First-principles data

We ran r2SCAN on gamma-molybdenum monocarbide (P-6m2) (biaxially strained by +3% in the (10-10) plane) and found that its frequency of the lowest Γ-point optical mode (negative values denote imaginary frequencies) is 418.7 cm⁻¹.

When BCr2Zn (P6_3/mmc) is calculated with HSE06, the calculated energy gap is 0.00 eV.

When CaClCsS (R3m) is calculated with r2SCAN+rVV10+SOC (remark: doubtful), the hole eff. mass (directional harmonic avg.) is 1.864 m_e.

When hexagonal GaInO3 (uniaxial [11-20] strain of -1.5%) is calculated with LDA, the mean atomic volume is 11.4 Å³/atom. When unstrained GaInO3 (P63/mmc) is measured, the volume is 11.42 Å³/atom (diffraction).

We ran SCAN on Ba2CdO6Se (Fm-3m) and found that its ΔH_f is -1.99 eV per atom.

We ran r2SCAN on AsIn4Sb3 (R3m) (in the unit cell of In4PSb3) (remark: without LO-TO splitting) and found that its highest Γ-point phonon frequency is 212 cm⁻¹.

We ran GAM on chalcopyrite silver indium diselenide (uniaxial [110] strain of -4.5%) and found that its mean atomic volume is 30.4 Å³/atom. Experiment gives unstrained AgInSe2 (I-42d) a volume of 27.00 Å³/atom (diffraction).

When B2InN4Sc (I-42m) is calculated with PET-OMAD-S (machine-learned potential), the bulk elastic modulus is 213 GPa.